DFT results

Q: What does LDA give for rhombohedral Sc4S (R-3m, No. 166) (under 0.5 GPa pressure)?
A: The cell volume per atom is 21 A^3/atom.

Q: What does LDA give for D019 GaFe3 (P63/mmc, No. 194) (+0.8% [0001] uniaxial strain)?
A: The electronic DOS in a window of about ±0.2 eV centered on the Fermi energy is 1.092 states/eV per atom, the spin polarisation of the electronic states near the Fermi level is 14.84 %, the highest spin moment of any atom is 1.759 μB, the ΔE vs. the undeformed cell is 0.625 meV atom⁻¹ and the σ (uniaxial, tension positive) is 2.545 GPa.
As measured, unstrained GaFe3 (Fm-3m) has an ordered moment of 1.7 μB (for Fe).

Task: estimate the r²SCAN+D3(BJ) result for trigonal PtHfSSe3 (P3m1, No. 156) (remark: without LO-TO splitting).
Answer: highest optical phonon frequency at Γ 308 cm⁻¹

Q: What does HSE06 give for rhombohedral ZnYPO (R-3m, No. 166)?
A: The computed band gap Eg is 2.1 eV.

Task: estimate the rev-vdW-DF2 result for rhombohedral Pb4SSe3 (R-3m, No. 166).
Answer: computed smallest valence-to-conduction band gap at the same k-point 0.245 eV

Q: What does r2SCAN give for cubic Al3GaN4 (P-43m, No. 215) (ε_biax = +0.75% in the (111) plane)?
A: The a-axis length is 4.419 angstrom, the density ρ is 3.978 g/cc, the mean NN distance is 1.901 angstrom, the min. N–1NN distance is 1.893 angstrom, the longest N–neighbour distance in the first coordination sphere is 1.961 angstrom and the (111) out-of-plane strain is -0.273 %.

Q: What does r2SCAN give for tetragonal GaZn3Sr (I4mm, No. 107)?
A: The electronic DOS in a window of about ±0.2 eV centered on the Fermi energy is 0.407 states/eV per atom, the Drude ħω_p (rms average over x, y and z) is 5.859 eV, the ab-plane unscreened plasma frequency is 5.710 eV, the c-axis Drude plasma frequency is 6.147 eV, the orientation-averaged ρλ product is 12.11 10⁻¹⁶ Ω m² and the bulk resistivity × MFP, basal plane is 11.70 10⁻¹⁶ Ω m².

Q: What does DSH+SOC give for cubic BiCoZr (F-43m, No. 216) (+2% [110] uniaxial strain, lateral dimensions fixed)?
A: The computed band gap Eg is 0.7 eV.

Q: What does r²SCAN+D3(BJ) give for Ag2S (C2/m)?
A: The cell volume per atom is 19 A^3/atom.
Experimentally, Ag2S (P21/c) has a volume of 18.95 Å³/atom (diffraction).

Task: estimate the r2SCAN result for orthorhombic Zr4Sn3HfN2 (Fmmm, No. 69).
Answer: electronic DOS in a window of about ±0.2 eV centered on the Fermi energy 0.665 states/eV per atom

Task: estimate the PBEsol result for tetragonal Zn2Pd4La (I4/mmm, No. 139).
Answer: intrinsic resistivity at 300 K 14 micro-ohm cm

Q: What does MS0 give for cubic SnZrRaBaO6 (F-43m, No. 216)?
A: The conduction-band effective mass is 0.45 m₀.

Task: estimate the r2SCAN result for tetragonal CdMgGe2P4 (I-4, No. 82).
Answer: hole effective mass (harmonic mean over directions) 0.288 m₀, G_VRH 37.50 GPa, Young's modulus E in the Hill approximation 96.14 GPa, max. Γ phonon freq. (computed cell) 385.0 cm⁻¹, excess enthalpy over a mechanical mixture of I-42d MgGeP2 and I-42d CdGeP2 -2.048 meV atom⁻¹ and Poisson's ratio from the Hill-averaged bulk and shear moduli 0.282

Task: estimate the SOGGA11 result for AlInN2 (P-4m2) (+3% uniaxial strain along [100]).
Answer: frequency of the lowest Γ-point optical mode (negative values denote imaginary frequencies) 202.4 cm⁻¹

Q: What does vdW-DF3-opt1 give for hexagonal Al5Mn (P-62m, No. 189) (ε_biax = +1% in the (0001) plane)?
A: The ΔE vs. the undeformed cell is 2.343 meV atom⁻¹ and the direction-averaged in-plane stress σip (positive for tension) is 2.546 GPa.

Task: estimate the AM05 result for Mg2Sn2Se3Te (Cm).
Answer: ΔEf -0.7 eV/atom

Q: What does WC give for trigonal In2Ni2Sb (P-3m1, No. 164)?
A: The computed band gap Eg is 0.0 eV.

Task: estimate the r2SCAN result for orthorhombic Ga3CuMg2 (Pmm2, No. 25).
Answer: density ρ 5.238 g/cc, mean NN distance 2.578 angstrom and average of the 11 shortest interatomic distances from the Cu site 2.812 angstrom

Q: What does HSE06 give for In3AlP4 (I-42m) (-0.8% biaxial strain in the (100) plane)?
A: The computed smallest valence-to-conduction band gap at the same k-point is 2.011 eV.
When In3AlP4 (alloy, P63mc) is measured, the band gap is 2.05 eV (nanostructure, 300 K, cathodoluminescence).

Q: What does SevenNet-l3i5 (machine-learned potential) give for monoclinic HgZnPt2Hf2 (C2/m, No. 12) (ε_biax = +0.8% in the (001) plane)?
A: The ΔE vs. the undeformed cell is 1.091 meV atom⁻¹ and the direction-averaged in-plane stress σip (positive for tension) is 1.201 GPa.

Task: estimate the TPSS result for rhombohedral Rh3Ca2As (R-3m, No. 166) (ε_biax = +1% in the (0001) plane).
Answer: electronic DOS in a window of about ±0.2 eV centered on the Fermi energy 0.532 states/eV per atom

Task: estimate the rVV10 result for 2H-tantalum(IV) sulfide (P63/mmc, No. 194).
Answer: frequency of the lowest Γ-point optical mode (negative values denote imaginary frequencies) 24.96 cm⁻¹

Q: What does r2SCAN give for zinc-blende cadmium telluride (F-43m, No. 216)?
A: The κl,avg (300 K) is 6.489 W/m·K and the lattice thermal conductivity (κxx + κyy + κzz)/3 at 300 K with one isotope per element is 6.628 W/m·K.
When CdTe (F-43m) is measured, the thermal conductivity is 7.5 W/(m K) (300 K).

Q: What does r²SCAN+SOC give for trigonal WVC (P31m, No. 157) (in the unit cell of TiWC)?
A: The electronic DOS in a window of about ±0.2 eV centered on the Fermi energy is 0.550 states/eV per atom.

Q: What does PBEsol give for monoclinic LiSePS (Pm, No. 6)?
A: The density ρ is 3.362 g/cc, the mean NN distance is 2.283 angstrom, the a-axis length is 3.738 angstrom, the lattice constant b is 3.592 angstrom, the cell parameter along the c axis is 5.493 angstrom and the β (conventional cell) is 93.91 deg.

Task: estimate the PET-OMat-S+D3(BJ) (machine-learned potential) result for tetragonal NaCl2 (I4/mmm, No. 139).
Answer: cell volume per atom 26 A^3/atom

Task: estimate the HSE06 result for BaSrHf3S8 (Cm).
Answer: computed band gap Eg 2.6 eV

Task: estimate the HISS+SOC result for Cu2MgSiSe2Te2 (C2).
Answer: cell volume per atom 25 A^3/atom

Task: estimate the GFN1-xTB (tight binding) result for tetragonal Ga3InN4 (P-4m2, No. 115) (+2.25% [100] uniaxial strain).
Answer: cell volume per atom 14 A^3/atom

Q: What does PBEsol give for tetragonal Zr2Ge2TeSe (P4mm, No. 99)?
A: The max. Γ phonon freq. (computed cell) is 244.4 cm⁻¹.

Q: What does r2SCAN give for tetragonal Ga3IrCa (I4mm, No. 107)?
A: The computed band gap Eg is 0.0 eV.

Task: estimate the optB88-vdW+U result for trigonal V2HfBaO8 (P-3m1, No. 164) (ε_biax = -1% in the (10-10) plane).
Answer: computed smallest valence-to-conduction band gap at the same k-point 3.329 eV